Computed values

- Zr3Ru (Immm): r2SCAN meta-GGA volume 20.1 Å³/atom
- CsO3I (No. 160): HSE06 hybrid DFT volume 21.1 Å³/atom; vs measured: volume = 20.37 Å³/atom (296 K, diffraction)
- InGa2S2 (R3m): SG4 volume 19.7 Å³/atom
- Sr2Ca4TeSe2S3 (No. 5): GGA-PBEsol volume 26.2 Å³/atom
- Zr2Ti3Al (R-3m): r2SCAN+SOC volume 19.1 Å³/atom
- ReNbB2 (No. 38): HSEsol volume 10.3 Å³/atom
- Zr3C2 (No. 164), biaxially strained by -0.75% in the (11-20) plane: HSE06 hybrid DFT volume 15.4 Å³/atom
- LiBeP (No. 187): r2SCAN meta-GGA volume 14.8 Å³/atom; vs measured: LiBeP (P4/nmm): volume = 13.15 Å³/atom (diffraction)
- Mn2CoSn (No. 216): HSE03 volume 15.3 Å³/atom
- Ag2TiSeTe2 (No. 36): HSE06 hybrid DFT volume 29.7 Å³/atom
- Ba2Sr2InGa3Al4 (No. 107): HSE06 hybrid DFT volume 27.6 Å³/atom
- trigonal BaSi2 (P-3m1), -1.2% uniaxial strain along [0001]: PET-OMat-S (machine-learned potential) volume 25.6 Å³/atom; vs measured: unstrained BaSi2 (P-3m1): volume = 25.20 Å³/atom (diffraction)